* tetragonal Ta₄ZrRh (space group P4/mmm, #123): PBEsol volume per atom 18 Å3/atom
* Ga4SeTe5 (space group R-3m): vdW-DF3-opt1 (remark: doubtful: it relaxed to a cell whose proportions differ from the given one's by over 8%) volume per atom 25 Å3/atom
* tetragonal Zr₅Ru₃ (space group P4/mmm, #123), -2.25% uniaxial strain parallel to [110]: CHGNet 0.3.0 (machine-learned potential) volume per atom 19 Å3/atom
* InTe-II: TM volume per atom 29 Å3/atom; vs measured: volume 29.22 Å³/atom (diffraction)
* trigonal Ta₂TiV₂N₅ (space group P3m1, #156): r2SCAN volume per atom 10 Å3/atom
* tetragonal NaZnAsO₄ (space group I4̄, #82): SevenNet-l3i5 (machine-learned potential) volume per atom 15 Å3/atom
* Ni2CuAl3 (space group Cmmm): LDA volume per atom 12 Å3/atom
* orthorhombic Fr₂RbBiH₃F₃ (space group Fmm2, #42): N12 volume per atom 24 Å3/atom
* orthorhombic Sc₂NiAs (space group Amm2, #38), (001) biaxial strain, ε = -3%: PET-OMat-S (machine-learned potential) volume per atom 17 Å3/atom
* orthorhombic SrPbTi₂O₆ (space group Pmm2, #25): PET-OMat-S (machine-learned potential) (remark: doubtful: it relaxed to a cell whose proportions differ from the given one's by over 8%) volume per atom 14 Å3/atom
* Ca6Ge2O (space group Fm-3m): HSE06 volume per atom 25 Å3/atom
* rhombohedral LaCuO₃: HSEsol volume per atom 11 Å3/atom; vs measured: volume 11.54 Å³/atom (diffraction)